Simulation summary

Ni2C (P63/mmc) by r²SCAN → DOS near EF (about ±0.4 eV) 0.243 states/eV per atom
ZrSnO4 (P-4m2, No. 115), 1 + 1 superlattice by rigid-ion Morse (force field) (remark: doubtful) → V/N 10.9 A^3/atom
Rb2SrCaAsP (Pmm2), 1 + 1 superlattice by HSE → formation energy from the elements -0.85 eV atom⁻¹
NbPt (Pmma) by LDA (remark: doubtful: it includes the strain energy of another functional's geometry) → formation energy from the elements -0.65 eV atom⁻¹
scandium nitride (ScN) (P42/mnm, No. 136) by GAM → V/N 15.3 A^3/atom; vs measured: ScN (Fm-3m): volume = 11.39 Å³/atom (diffraction)
HfCo4Zn (F-43m, No. 216) by r²SCAN (remark: doubtful) → V/N 12.8 A^3/atom
Au2MnRhS4 (P2, No. 3), 1 + 1 superlattice by PBEsol+SOC → DOS near EF (about ±0.4 eV) 0.418 states/eV per atom, maximum site-projected spin moment 2.011 μB, largest absolute orbital contribution to an atom's magnetic moment 0.015 μB
FeCoRuGe (P3m1), 3 + 3 superlattice by PBEsol+SOC → calculated energy gap 0.00 eV